Computed values

When sulfur at the nitrogen position (next to 2 Ge and 1 Si) in GeSiN2O [P21] (25% S) is calculated with DFT (PBE), the calculated widest band gap in the vicinity of the Fermi level is 1.444 eV and the calculated electronic gap between occupied and empty levels is 0.000 eV. We ran DFT (PBE) on the (11-20) face of Mg2ZnSTe2 [P3m1] (8.7 Å film) and found that its electron affinity χ is 3.76 eV. When the (001) face of cubic TiS2 [Fd-3m] (9.8 Å film) is calculated with DFT (PBE), the specific surface energy is 0.35 J/m². We ran DFT (PBE) on a neutral cobalt-on-silicon antisite in epsilon-CoSi (32-atom cell, Co-rich) and found that its defect formation enthalpy ΔHf is 0.77 eV. We ran DFT (PBEsol) on Sc3Al2N5 [Immm] and found that its enthalpy of formation is -1.74 eV per atom. We ran B3LYP on Cd3Hg2STe4 [Cm] and found that its calculated band gap Eg is 0.96 eV. When Ni2In3 [P-3m1] is calculated with DFT (PBE), the mean atomic volume is 18.3 Å3/atom. In experiments on it, the volume is 17.65 Å³/atom (diffraction). We ran PBE+D3(BJ) on a neutral copper vacancy defect (site 1 of 2) in francisite (Cu3BiSe2O8Cl) (30-atom cell, from the pure elements) (remark: doubtful) and found that its defect formation enthalpy ΔHf is 1.85 eV. When a (110) surface slab of HgS (about 12 Å thick, with Se for the outermost S) is calculated with DFT (LDA), the electron affinity χ is 5.20 eV. When the (100) face of PtNi4 [C2/m] (7.2 Å film) is calculated with DFT (PBEsol), the electron work function is 4.94 eV. When Hf2ZrS4Se2 [Cm] is calculated with DFT (LDA) (remark: doubtful: it includes the strain energy of another functional's geometry), the enthalpy of mixing ΔH_mix from the C2/m end members Hf3S4Se2 and Zr3S4Se2 is 1.271 meV atom⁻¹. When a neutral S vacancy (next to 1 Mo and 2 Re) in a sheet of NbMoReS6 (27-atom cell, from the pure elements) is calculated with DFT (PBE), the defect formation enthalpy ΔHf is 2.58 eV. When an atomically thin sheet of ordered In0.375Ga0.625Se is calculated with r2SCAN+D4 (remark: doubtful), the harmonic mean of the directional hole effective masses is 3.734 m_e. When a neutral In-on-Al antisite (site 1 of 2) in InAlAsBi [Pm] (32-atom cell, from the pure elements) is calculated with DFT (PBE), the defect formation enthalpy ΔHf is 0.13 eV. We ran revPBE on the (010) face of WSiGe [Pmmn] (4.0 Å film) and found that its electronic density of states near the Fermi level (within about 0.2 eV) is 1.104 states/eV per atom. When a neutral tungsten-on-molybdenum antisite in ordered Mo0.5W0.5S2 [P-6m2] (24-atom cell) is calculated with GFN1-xTB (tight binding) (remark: doubtful: it relaxed to a cell whose proportions differ from the given one's by over 8%), the calculated widest band gap in the vicinity of the Fermi level is 1.112 eV and the calculated electronic gap between occupied and empty levels is 1.112 eV. In the lab, undoped Mo0.5W0.5S2 (alloy, P63/mmc) shows a band gap of 1.4 eV (photoluminescence at ambient conditions). When Cd2ZnHgSe4 [Pc] is calculated with PET-MAD-S 1.6 (machine-learned potential), the enthalpy of formation is -0.65 eV per atom. When the (110) face of bcc Fe (17.7 Å film) is calculated with DFT (PBEsol), the electronic density of states near the Fermi level (within about 0.2 eV) is 1.030 states/eV per atom, the electron spin polarization in an energy window around EF is 30.65 % and the largest single-site spin moment (m_max) is 2.442 Bohr magnetons. When a neutral P interstitial in In6AlPAs6 [P1] (28-atom cell) is calculated with DFT (r2SCAN), the total magnetization of the cell is 1 Bohr magnetons and the largest single-site spin moment (m_max) is 0.300 Bohr magnetons. When fcc Pd is calculated with DFT (PBE), the a-axis length is 3.940 Å. When it is measured, a = 3.882 Å (fcc, 293 K). When Ni3AgAl6 [P-3m1] is calculated with DFT (PBEsol), the enthalpy of formation is -0.45 eV per atom. When Bi2Te2S [R3m] is calculated with PBE+D3(BJ), the a-axis length is 4.265 Å, the c is 29.07 Å, the D_calc is 7.669 g/cm^3, the ⟨dNN⟩ is 2.971 Å and the average layer-to-layer distance is 9.692 Å. Experimentally, Bi2Te2S (tetradymite, R-3m) has a density of 7.4 g/cm³ (specific gravity of mineral). We ran DFT (PBE) on Pd3Zn [P63/mmc] and found that its mean atomic volume is 15.0 Å3/atom. We ran r2SCAN+D3(BJ) on antimony at the sulfur position (next to 3 Mo) in TiMoS4 [P-6m2] (1 in 16) and found that its a-axis length is 3.276 Å, its c is 11.95 Å, its mean distance between the dopant and its 3 nearest neighbours is 2.754 Å and its ΔV_atom/V_atom is 0.424 %. We ran SevenNet-0 (machine-learned potential) on a neutral germanium vacancy defect in α-PbO2-type GeO2 (24-atom cell, O-rich) and found that its defect formation enthalpy ΔHf is 6.20 eV. When Nb3B2 [P4/mbm] is calculated with AM05, the electronic density of states near the Fermi level (within about 0.4 eV) is 0.328 states/eV per atom. When the (11-20) face of ordered ZnSe0.5Te0.5 [P3m1] (8.2 Å film) is calculated with WC, the ionization potential is 5.49 eV. We ran DFT (r2SCAN) on the (100) face of PtAl2 [I4/mcm] (9.1 Å film) and found that its specific surface energy is 1.50 J/m². We ran DFT (r2SCAN) on palladium at the platinum position in Ir7Pt [Cmmm] (1 in 4) and found that its a-axis length is 5.458 Å, its cell parameter along the b axis is 7.728 Å, its c is 5.461 Å, its mean distance between the dopant and its 12 nearest neighbours is 2.737 Å and its ΔV_atom/V_atom is -0.125 %. We ran PBE+D3 on an atomically thin sheet of Sn2GeSe6 [C2/m] (3 layers) and found that its electron affinity χ is 5.50 eV. When the (100) face of LaFeSi [P4/nmm] (8.1 Å film) is calculated with revPBE (remark: doubtful), the electron work function is 3.07 eV. When LaFeSi (P4/nmm) is measured, the work function is 3.2 eV (powder). We ran DFT (PBEsol) on the (010) surface of SnGeO4 [Cmmm] (13.1 Å film) and found that its specific surface energy is 1.11 J/m².